First-principles data

1. alpha-calcium pentafluoroaluminate: DFT-HSE06 calculated electronic band gap 9.6 eV
2. silver beryllium phosphide (AgBeP) (space group F-43m, No. 216): DFT-HSE06 calculated electronic band gap 0.0 eV
3. potassium nickel chromium fluoride (KNiCrF6) (space group P2/m, No. 10): r2SCAN+U+rVV10 calculated electronic band gap 1.4 eV
4. barium hexafluorosilicate (space group R-3m, No. 166): PBE0 calculated electronic band gap 10.8 eV
5. 1T-manganese dioxide (space group P-3m1, No. 164): r2SCAN+U+rVV10 calculated electronic band gap 2.1 eV [observed: MnO2 (P42/mnm): band gap 0.26 eV (powder)]
6. Ca5HP3 (space group P6_3/mcm, No. 193): DFT-r2SCAN calculated electronic band gap 1.0 eV
7. AsCl3Sr3 (space group Pm-3m, No. 221): HSEsol calculated electronic band gap 2.3 eV
8. F3Mn2NiO9P3 (space group P2_12_12_1, No. 19): r2SCAN+rVV10 calculated electronic band gap 2.1 eV
9. beryllium carbonate (space group Pma2, No. 28): an optimally tuned hybrid calculated electronic band gap 10.4 eV
10. barium magnesium selenide (BaMgSe2) (space group R-3m, No. 166), start: r²SCAN: GW (G0W0 from r2SCAN) calculated electronic band gap 3.3 eV
11. NaAlS2 (space group R-3m): r2SCAN+rVV10 calculated electronic band gap 3.1 eV
12. Lu2Mn7O10 (space group Cmc21): r2SCAN+U calculated electronic band gap 2.1 eV
13. Sn2OI2 (space group Ibam): DFT-HSE06 calculated electronic band gap 2.1 eV
14. rhodium molybdenum oxide (Rh2MoO6) (space group P2, No. 3): DFT-HSE06 calculated electronic band gap 1.2 eV
15. CsCrSe2 (space group R-3m): DFT-PBE calculated electronic band gap 1.1 eV
16. LiBi3O4I2 (space group Cmcm): DFT-HSE06 calculated electronic band gap 2.7 eV
17. Sr2HgF6 (space group Immm): an optimally tuned hybrid with spin-orbit coupling calculated electronic band gap 7.5 eV
18. BKN2Na2 (space group I4/mmm, No. 139): r2SCAN+rVV10 calculated electronic band gap 2.5 eV
19. Y-Rh compound Y3Rh2 (space group R-3, No. 148): DFT-r2SCAN calculated electronic band gap 0.0 eV [observed: Y3Rh2 (I4/mcm): band gap 0 eV (a metal, no gap)]
20. RbBiFe2O5 (space group Pbcn): r2SCAN+rVV10 calculated electronic band gap 2.6 eV
21. yttrium silver telluride (YAgTe2) (space group P-3m1, No. 164): DFT-HSE06 calculated electronic band gap 1.1 eV
22. ordered CsMg0.5Hg0.5F3 (space group Fm-3m, No. 225): PBE0 calculated electronic band gap 5.8 eV
23. barium pyrosulfate (space group Imm2, No. 44): DFT-HSE06 calculated electronic band gap 6.9 eV
24. europium lead oxide (Eu3PbO) (space group Pm-3m, No. 221): DFT-r2SCAN calculated electronic band gap 0.0 eV
25. LuCl3 (space group P63/mmc): DFT-HSE06 calculated electronic band gap 5.9 eV
26. GdInSe2 (space group R-3m): r2SCAN+rVV10 calculated electronic band gap 0.9 eV
27. Th-In-Sn compound ThInSn (space group I4_1/amd, No. 141): DFT-PBE calculated electronic band gap 0.0 eV
28. o-lithium manganese(III) oxide: DFT-HSE06 calculated electronic band gap 3.5 eV
29. F3Si (space group P2_1/c, No. 14): r2SCAN+rVV10 calculated electronic band gap 7.2 eV
30. LiCdIn2P3 (space group I-4m2): DFT-r2SCAN calculated electronic band gap 0.8 eV
31. Al2B3Cu5S10 (space group C2, No. 5): DFT-PBE calculated electronic band gap 1.9 eV
32. Sc-Pt-Ga compound ScPtGa (space group Pnma, No. 62): DFT-PBE calculated electronic band gap 0.0 eV